First-principles data

| Crystal | Symmetry | System | Theory | Remark | Result | measured |
|---|---|---|---|---|---|---|
| WS₃ (tungsten(VI) sulfide) | P4/ncc, tetragonal | isolated sheet, 1-layer | HSE06@PBE | - | conduction band minimum below the vacuum level 4.29 eV | - |
| PdAuIn4Sb4 | C222 | (010) surface, 17.7 Å film | MACE-MPA-0 (machine-learned potential) | - | surface energy σ 0.30 J/m² | - |
| Mn (elemental manganese) | Fm-3m, cubic | (311) face, 13.6 Å thick | PBE | doubtful: it includes the strain energy of another functional's geometry | surface energy σ 3.10 J/m² | - |
| GaBP2 | P-4m2 | Sn substituting for Ga, 1 in 8 | MACE-MPA-0 (machine-learned potential) | - | energy of substitution 1.17 eV | - |
| A7 elemental phosphorus | - | - | r2SCAN+D3(BJ) | doubtful: differences from other cells or methods may come from unequal k-meshes, smearings or other settings | polycrystalline shear modulus in the Voigt-Reuss-Hill approximation 72.97 GPa; Hill Young's modulus E_H 161.5 GPa; C11 210.3 GPa; C12 63.17 GPa; C13 19.72 GPa; C33 77.96 GPa | P (plastic crystal phase): shear modulus = 1.8 GPa; P (white, I-43m): Young's modulus = 4.61 GPa |
| Bi₂Sb₂Se₃TeS₂ | Pm, monoclinic | - | PBEsol+D3(BJ) | doubtful: it includes the strain energy of another functional's geometry | ΔH_mix relative to Bi₂Sb₂Se₃Te₃ (Pm) and Bi₂Sb₂Se₃S₃ (Pm) -0.170 meV atom⁻¹ | - |
| Ag2CuSn | P21/m | (010) surface, 4.5 Å film | PBEsol | - | work function Φ 4.50 eV | - |
| Sb₈Te₃S₉ | - | isolated sheet | PBE | - | nearest-neighbor distance averaged over all atoms 2.586 angstrom; z_max − z_min of the atomic positions 5.148 angstrom; lattice parameter a 7.939 angstrom; lattice parameter b 11.19 angstrom; mean Te–neighbor distance (3 nearest neighbors) 3.061 angstrom; mean S–neighbor distance (3 nearest neighbors) 2.711 angstrom | - |
| PbI₂ (plumbous iodide) | P6₃mc, hexagonal | isolated sheet, thickness of 4 layers | HSE06@PBE | - | calculated band gap 2.90 eV | bulk PbI2 (4-layer polytype, P63mc): band gap = 2.54 eV (1.5 K) |
| 4H-stannic sulfide | P6₃mc, hexagonal | isolated sheet, thickness of 2 layers | r2SCAN+D3(BJ) | - | conduction band minimum below the vacuum level 5.28 eV | SnS2 (P-3m1): electron affinity = 4.24 eV |
| scandium iron germanide (ScFeGe) | P31m, trigonal | neutral missing Fe atom, supercell size: 27 atoms | PBE | - | D(E) averaged from about 0.4 eV below to about 0.4 eV above E_F 0.861 states/eV per atom; spin polarization near the Fermi level -40.16 %; total spin moment m_s of the cell 14.29 Bohr magnetons; maximum local spin moment 2.010 Bohr magnetons | - |
| Ti₂CN | P4/mmm, tetragonal | - | LDA | - | D(E) averaged from about 0.4 eV below to about 0.4 eV above E_F 0.298 states/eV per atom; polycrystalline shear modulus in the Voigt-Reuss-Hill approximation 224.9 GPa; Hill Young's modulus E_H 543.1 GPa; ΔH_mix relative to TiN (Fm-3m) and TiC (Fm-3m) -35.75 meV atom⁻¹; Hill-averaged Poisson ratio 0.207; polycrystalline P-wave velocity 10.61 km/s | Ti2CN (alloy, Fm-3m): Young's modulus = 430 GPa (sound velocity), Poisson's ratio = 0.17 (sound velocity) |
| ilmenite-type nickel titanium trioxide | - | (0001) face, 13.8 Å thick | PBEsol+U | doubtful: it includes the strain energy of another functional's geometry | surface energy σ 2.04 J/m² | - |
| tungsten molybdenum silicide (W₂MoSi₆) | C222, orthorhombic | vanadium-on-W substitution, site fraction 1/8 | PBEsol | - | energy of substitution -0.84 eV | - |
| intermetallic TiTaW₂ | Cmm2, orthorhombic | - | SevenNet-0 (machine-learned potential) | - | mean atomic volume 16.7 Å³ per atom | - |
| CdHgTe2 | P3m1 | (11-20) surface, 4.6 Å film | PBE | - | ionization potential 5.31 eV | - |